DFT results

matlockite PbFCl, -1.5% biaxial strain in the (001) plane | CHGNet 0.3.0 (machine-learned potential) | mean atomic volume 20.9 A^3/atom [expt.: unstrained PbFCl (P4/nmm): volume = 20.40 Å³/atom (diffraction)]
ordered ZrGe₀.₅Si₀.₅O₄ (I-4, tetragonal) | PBE | mean atomic volume 10.5 A^3/atom